Simulation summary

compound, symmetry, case, functional, result, lab value
GaCuLaBaO5, No. 42, -, r2SCAN meta-GGA, largest atomic magnetic moment 0.55 Bohr magnetons; μ0M 0.00 T; energy gain of the FM state over the most stable alternative spin configuration -123.3 meV per magnetic atom, -
Bi2Ge3Te6, No. 166, -, r2SCAN+D4, formation energy per atom -0.12 eV atom⁻¹, "formation enthalpy -0.2515 eV/atom (powder, 298 K, EMF of concentration cells)"
SnK2TeO6, No. 163, -, r2SCAN+rVV10, V/N 15.4 A^3/atom, -
LaCaF5, No. 109, -, r2SCAN meta-GGA, theoretical density 5.01 g cm⁻³; decomposition energy (negative if stable) 79 meV per atom; crystal binding energy relative to isolated atoms 5.80 eV atom⁻¹, -
BiTlRb2S3, No. 2, -, r2SCAN+rVV10, formation energy per atom -0.87 eV atom⁻¹, -
KBCl4, No. 88, -, GGA-PBE, total magnetic moment per atom 0.00 μB/atom, -
γ-TeO2, P212121, -, GGA-PBE, V/N 17.1 A^3/atom, volume 15.23 Å³/atom (diffraction)
Fe2Mn2Sr4O9, No. 107, -, r2SCAN meta-GGA, theoretical density 5.30 g cm⁻³; decomposition energy (negative if stable) 78 meV per atom; crystal binding energy relative to isolated atoms 5.26 eV atom⁻¹; electronic DOS g(EF) 0.04 per eV per atom, -
Ni2RbTe2, No. 139, -, r2SCAN+rVV10, V/N 24.5 A^3/atom, -
Ni2Mg3As, No. 227, -, r2SCAN meta-GGA, theoretical density 4.80 g cm⁻³; decomposition energy (negative if stable) 102 meV per atom; crystal binding energy relative to isolated atoms 3.20 eV atom⁻¹; electronic DOS g(EF) 0.19 per eV per atom, -
Cd7MgK2, No. 139, -, r2SCAN meta-GGA, formation energy per atom -0.07 eV atom⁻¹, -
SnP2Se2S4, No. 1, -, rev-vdW-DF2, total magnetic moment per atom 0.00 μB/atom, -
CuPt5O8, P-4m2, -, r2SCAN meta-GGA, formation energy per atom -0.57 eV atom⁻¹, -
NaCuHfSe3, Pnma, -, r2SCAN+rVV10, theoretical density 6.41 g cm⁻³; decomposition energy (negative if stable) -20 meV per atom; crystal binding energy relative to isolated atoms 4.57 eV atom⁻¹, -
K2RbAs7, No. 2, -, r2SCAN+rVV10, theoretical density 3.52 g cm⁻³; decomposition energy (negative if stable) 18 meV per atom; crystal binding energy relative to isolated atoms 2.84 eV atom⁻¹, -
MgCoBeH5, P4/nmm, no spin, r2SCAN meta-GGA, V/N 6.7 A^3/atom, -
inverse perovskite BaLiF3, -, -, an optimally tuned hybrid with spin-orbit coupling, calculated bandgap 11.33 eV, band gap 9.8 eV
CoLi6Cl8, No. 225, -, r2SCAN meta-GGA, total magnetic moment per atom 0.00 μB/atom, -
Y2Co2Zn, Immm, -, r2SCAN meta-GGA, theoretical density 6.44 g cm⁻³; decomposition energy (negative if stable) 55 meV per atom; crystal binding energy relative to isolated atoms 4.01 eV atom⁻¹; electronic DOS g(EF) 0.56 per eV per atom, -
CrF4, No. 92, -, r2SCAN meta-GGA, largest atomic magnetic moment 1.54 Bohr magnetons; μ0M 0.39 T; energy gain of the FM state over the most stable alternative spin configuration 1.5 meV per magnetic atom, -
MnLi2O2, No. 137, -, r2SCAN meta-GGA, V/N 10.0 A^3/atom, MnLi2O2 (P-3m1): volume 9.38 Å³/atom (diffraction)
CdCs3BrCl4, No. 140, -, r2SCAN+rVV10, theoretical density 3.80 g cm⁻³; crystal binding energy relative to isolated atoms 3.15 eV atom⁻¹, -
α-SnSe, No. 62, -, vdW-DF-cx, V/N 26.2 A^3/atom, SnSe (Fm-3m): volume 27.27 Å³/atom (diffraction)
Rh2Ru2Tc3V, No. 25, -, r2SCAN meta-GGA, formation energy per atom -0.16 eV atom⁻¹, -